Simulation summary

SnSi3Ge4 in Cm, +0.75% biaxial strain in the (100) plane | PET-OMat-S (machine-learned potential) | cell volume per atom: 24.1 Å³ per atom
ordered In0.25Al0.75N in P3m1, #156 | SevenNet-l3i5 (machine-learned potential) | cell volume per atom: 11.9 Å³ per atom
GeSi2N4 in P21/m, #11, at 15 GPa | GGA-PBEsol | cell volume per atom: 10.4 Å³ per atom
NbSiC2 in P3m1, #156, +0.8% biaxial strain in the (0001) plane | PET-OMat-S (machine-learned potential) | cell volume per atom: 12.6 Å³ per atom
GeO2 in I4/m, #87 | PBE+D3(BJ) | cell volume per atom: 11.7 Å³ per atom; vs expt.: GeO2 (P42/mnm): volume 9.26 Å³/atom (diffraction)
VWGe2Si2 in P4/mmm, #123, +2% biaxial strain in the (001) plane | optB88-vdW | cell volume per atom: 15.0 Å³ per atom
HfGeSi2O8 in P2, #3 | GGA-PBE | cell volume per atom: 10.6 Å³ per atom
SnGe3HfSiN8 in Pm, -0.75% uniaxial strain along [100] | GGA-PBE | cell volume per atom: 13.7 Å³ per atom
NbWO4 in Cmmm | GGA-PBEsol | cell volume per atom: 11.3 Å³ per atom
HfTi3O8 in Cm, +2.4% biaxial strain in the (001) plane | MACE-MPA-0 (machine-learned potential) | cell volume per atom: 13.3 Å³ per atom
VCr2AlO6 in R3, -2% biaxial strain in the (0001) plane | GGA-PBE (remark: not the ground state) | cell volume per atom: 9.5 Å³ per atom
Fe2Co3Cu3 in P4mm, #99, +2.4% biaxial strain in the (001) plane | EAM (force field) | cell volume per atom: 11.7 Å³ per atom
WZ InP | GGA-PBEsol | cell volume per atom: 25.3 Å³ per atom; vs expt.: InP (F-43m): volume 25.27 Å³/atom (diffraction)
NaCdAsO4 in Pnma, #62 | GGA-PBE | cell volume per atom: 14.3 Å³ per atom; vs expt.: volume 13.66 Å³/atom (293 K, diffraction)
TaNbMoSi6 in P2, #3 | PET-MAD-S 1.6 (machine-learned potential) | cell volume per atom: 14.0 Å³ per atom
Sc2TiSiO7 in Cm, #8 | rigid-ion Morse (force field) | cell volume per atom: 12.5 Å³ per atom
TiSe in P63/mmc, +2.4% biaxial strain in the (0001) plane | vdW-DF-C09 | cell volume per atom: 17.6 Å³ per atom; vs expt.: unstrained TiSe (P63/mmc): volume 17.06 Å³/atom (diffraction)
PdNi3Ge4 in Pm, #6 | GGA-PBE | cell volume per atom: 14.5 Å³ per atom
Li4Fe3NiO8 in R-3m | PET-OMat-S (machine-learned potential) | cell volume per atom: 9.2 Å³ per atom
CuPt-ordered Ga0.5Al0.5As, -1.5% uniaxial strain along [0001] | GGA-PBE | cell volume per atom: 23.6 Å³ per atom
La4FeRu3Si4 in I-42m | SevenNet-l3i5 (machine-learned potential) | cell volume per atom: 21.2 Å³ per atom
Ta3Co8Al in R3m, #160 | EAM (force field) | cell volume per atom: 13.1 Å³ per atom
β-SnSe, -2% uniaxial strain along [100] | rev-vdW-DF2 | cell volume per atom: 26.6 Å³ per atom; vs expt.: unstrained SnSe (Fm-3m): volume 27.27 Å³/atom (diffraction)
FeNi3B2 in Fmm2, #42, +2% uniaxial strain along [010] | GGA-PBEsol (remark: not the ground state) | cell volume per atom: 8.6 Å³ per atom